Compound & Symmetry & Case & Method & Result & experiment \\
\hline
trigonal Ga4Al4Sb5As3 & P3m1 & (11-20)-plane biaxial strain: -2.25% & DFT (r2SCAN) & lattice constant a 4.160 Å; lattice constant c 27.18 Å; density 4.885 g/cm³; mean distance to the nearest neighbour 2.528 Å; shortest distance from As to its first shell of neighbours 2.438 Å; longest distance from As to its first shell of neighbours 2.542 Å & - \\
C6H16CoN10O8 & P-1 & +3.6% biaxial strain in the (001) plane & HSE06+D3 & lattice constant a 6.279 Å; lattice constant b 6.687 Å; lattice constant c 9.269 Å; density 1.873 g/cm³; mean distance to the nearest neighbour 1.148 Å; shortest distance from O to its first shell of neighbours 0.973 Å & - \\
InBi4Se7 & P-3m1 & +2% biaxial strain in the (0001) plane & r2SCAN+D3(BJ) & lattice constant a 4.232 Å; lattice constant c 22.25 Å; density 7.236 g/cm³; mean distance to the nearest neighbour 2.889 Å; shortest distance from Bi to its first shell of neighbours 2.849 Å; longest distance from Bi to its first shell of neighbours 3.137 Å & - \\
orthorhombic MgSn2As2 & Cmc2_1 & [100] axis strained uniaxially by +2% & DFT (PBEsol) & lattice constant a 4.505 Å; lattice constant b 16.00 Å; lattice constant c 6.645 Å; density 5.706 g/cm³; mean distance to the nearest neighbour 2.772 Å; shortest distance from As to its first shell of neighbours 2.692 Å & - \\
triclinic Cr4Al11 & P-1 & - & DFT (PBEsol) & lattice constant a 5.038 Å; lattice constant b 5.096 Å; lattice constant c 8.878 Å; density 3.883 g/cm³; mean distance to the nearest neighbour 2.497 Å; shortest distance from Al to its first shell of neighbours 2.445 Å & - \\
body-centered cubic Nb & - & - & DFT (r2SCAN) & lattice constant a 3.302 Å; density 8.574 g/cm³; mean distance to the nearest neighbour 2.859 Å; shortest distance from Nb to its first shell of neighbours 2.859 Å; longest distance from Nb to its first shell of neighbours 2.859 Å & a = 3.301 Å (cubic), density = 8.57 g/cm³ (bc cubic, 293 K) \\
tetragonal Ti3Ru2Cu & P4/mmm & [001] axis strained uniaxially by +0.8% & DFT (r2SCAN) & lattice constant a 3.060 Å; lattice constant c 9.272 Å; density 7.826 g/cm³; mean distance to the nearest neighbour 2.652 Å; shortest distance from Ti to its first shell of neighbours 2.645 Å; longest distance from Ti to its first shell of neighbours 2.667 Å & - \\
rhombohedral CsRbSn2O3 & R-3m & - & hybrid DFT (HSE06) & lattice constant a 6.155 Å; lattice constant c 16.31 Å; density 4.690 g/cm³; mean distance to the nearest neighbour 2.368 Å; shortest distance from O to its first shell of neighbours 2.050 Å; longest distance from O to its first shell of neighbours 2.050 Å & - \\
monoclinic Ac4SiGeI4 & P2/m & - & rev-vdW-DF2 & lattice constant a 8.005 Å; lattice constant b 4.630 Å; lattice constant c 11.29 Å; density 6.191 g/cm³; mean distance to the nearest neighbour 3.271 Å; β of the conventional cell 103.6 ° & - \\
HT-TiPtGe & Pnma & - & DFT (r2SCAN) & lattice constant a 6.408 Å; lattice constant b 3.882 Å; lattice constant c 7.519 Å; density 11.21 g/cm³; mean distance to the nearest neighbour 2.517 Å; shortest distance from Pt to its first shell of neighbours 2.446 Å & a = 6.371, b = 3.857, c = 7.537 Å (quoted from experiment, on the paper's own axes) \\
TiCo & Pm-3m & -3.6% uniaxial strain along [111] & DFT (PBEsol) & lattice constant a 2.926 Å; density 7.093 g/cm³; mean distance to the nearest neighbour 2.451 Å; shortest distance from Ti to its first shell of neighbours 2.451 Å; longest distance from Ti to its first shell of neighbours 2.561 Å; mean transverse strain 1.256 % & unstrained TiCo (Pm-3m): a = 2.986 Å (powder, X-ray diffraction) \\
triclinic TeSe3O & P1 & [010] axis strained uniaxially by +3% & DFT (PBEsol) & lattice constant a 4.041 Å; lattice constant b 6.422 Å; lattice constant c 9.701 Å; density 5.180 g/cm³; mean distance to the nearest neighbour 2.246 Å; shortest distance from O to its first shell of neighbours 1.990 Å & - \\